DFT (LDA) run on cuprite-type Ag2O in Pn-3m finished: lattice constant a = 4.640 Å, density = 7.707 g/cm³, mean distance to the nearest neighbour = 2.009 Å, shortest distance between two atoms = 2.009 Å [measured: a = 4.74 Å (C3 (cuprite type), diffraction), density = 7200 kg/m³]
DFT-PBE run on theta-Al2O3, (110) face, thickness t = 11.4 Å finished: electron affinity = 3.19 eV [measured: Al2O3 (phase not stated): electron affinity = 1.35 eV]
DFT-PBEsol run on trigonal Pt2Si in P31m, no. 157, Pt-site Ag (AgPt) (11-fold site), substitution level 1/18 finished: substitution energy = 0.36 eV
DFT-PBEsol run on W, (110) film, about 13 Å thick, with Ag for the outermost W finished: calculated band gap = 0.00 eV
DFT-PBE run on orthorhombic CsI3 in Pnma, no. 62, (001) face, thickness t = 10.1 Å finished: electron affinity = 3.98 eV
optB88-vdW run on rock-salt RbBr in Fm-3m, neutral Br vacancy, 32-atom cell (remark: doubtful: the moment doesn't fit the electron count, so bands are partly filled on this k-mesh) finished: net spin moment of the cell = 0.750 μB, largest spin moment on one atom = 0.099 μB
DFT-PBEsol run on monoclinic TiAl4 in C2/m, no. 12, (110) face, thickness t = 9.0 Å finished: density of states within about 0.2 eV of the Fermi level = 0.670 states/eV per atom
SevenNet-0 (machine-learned potential) run on ReGe2 in C2/m, (100) surface, 16.0 Å film finished: surface energy = 1.19 J/m2
DFT-PBE run on WC-type NbN, (11-20) face, thickness t = 7.4 Å finished: surface energy = 2.84 J/m2
HSE06@PBE run on monoclinic BiSbS3 in Cm, no. 8, atomically thin sheet, 2L finished: calculated band gap = 1.43 eV
DFT-PBE run on NbZn3, (111)-oriented film, thickness ≈ 9 Å, Ir substituted for the outermost Zn finished: density of states within about 0.2 eV of the Fermi level = 0.723 states/eV per atom
DFT-PBE run on KMnP in P4/nmm (remark: not the ground state) finished: lattice constant a = 3.795 Å, lattice constant c = 10.63 Å, density = 2.712 g/cm³, mean distance to the nearest neighbour = 2.616 Å, shortest distance between two atoms = 2.289 Å [measured: a = 4.25 Å (295 K, neutron powder diffraction)]